Simulation summary

- cubic Si [Ia-3, #206], pressurized to 3 GPa: WC calculated E_gap 0.00 eV; vs lab value: Si (BC8, Ia-3) at ambient pressure: band gap = 0.03 eV (direct)
- tetragonal Nb2Ag [P4/nmm, #129]: HSEsol calculated E_gap 0.00 eV
- Mg4CuAg3Sb4 [P-43m]: HSE06 calculated E_gap 0.00 eV
- ilmenite-type MgGeO3: HSE06 calculated E_gap 5.92 eV; vs lab value: MgGeO3 (Pbca): optical gap = 5.68 eV (polycrystal, 295 K, diffuse reflectance)
- monoclinic CdAsBr [P21/m, #11]: HSE06+D3(BJ) (remark: doubtful) calculated E_gap 0.86 eV
- trigonal GaAl2N3 [P3m1, #156], -2% uniaxial deformation along [0001]: HSE06 calculated E_gap 4.35 eV; vs lab value: GaAl2N3 (alloy, P63mc): band gap = 4.87 eV (film, optical transmittance and reflectance)
- Al6TeO12 [R-3]: GW (G₀W₀@r²SCAN) calculated E_gap 6.40 eV
- rhombohedral YAsO3 [R3m, #160], fixed InAsO3 cell: RS-DDH calculated E_gap 6.66 eV
- orthorhombic Li2Na2HfTe4 [C222, #21]: HSE06 calculated E_gap 3.37 eV
- GeO2 [Fddd]: HSE06 calculated E_gap 4.58 eV; vs lab value: GeO2 (rutile, P42/mnm): band gap = 4.68 eV
- trigonal In5AlSb6 [P3m1, #156]: r²SCAN+rVV10 calculated E_gap 0.36 eV
- L12 TaCo3 [Pm-3m]: SCAN calculated E_gap 0.00 eV
- monoclinic Cu2CoSiS4 [Pc, #7]: HSE12s (remark: not the ground state) calculated E_gap 2.90 eV
- Li3AsSe3S [Cm]: HSE06 calculated E_gap 2.56 eV
- Mg2CdC3N6 [C2/m]: HSE06 calculated E_gap 4.07 eV
- tetragonal TiVGe [I4/mmm, #139], +1% [100] uniaxial strain, lateral dimensions fixed: HSE06 calculated E_gap 0.00 eV
- TiNiGa [P-62m], -0.5% biaxial strain in the (10-10) plane: r2SCAN calculated E_gap 0.00 eV
- Al3PSb2 [P3m1], +0.8% uniaxial strain along [0001]: HSE06 calculated E_gap 0.91 eV
- CaZn2WO6 [R3]: DD-r²SCANH calculated E_gap 5.19 eV
- Zn3S2Te [P3m1], -1.5% biaxial strain in the (0001) plane: GLLB-SC calculated E_gap 0.77 eV
- SrCu2O2 [I41/amd], +1.6% uniaxial strain along [110], other dimensions held: LDA calculated E_gap 1.68 eV; vs lab value: unstrained SrCu2O2 (I41/amd): band gap = 3.3 eV
- orthorhombic BaMgF4 [Cmcm, #63]: r2SCAN calculated E_gap 8.16 eV; vs lab value: BaMgF4 (Cmc21): optical gap = 9.5 eV (absorption onset from transmission and excitation spectra)
- tetragonal Mo3Ge [P4/mmm, #123]: HISS calculated E_gap 0.00 eV; vs lab value: Mo3Ge (Pm-3n): band gap = 0 eV (a metal, no gap)
- zinc blende CdSe, +3% biaxial strain parallel to (111): WC calculated E_gap 0.39 eV; vs lab value: unstrained CdSe (sphalerite, F-43m): band gap = 1.7 eV (300 K, direct)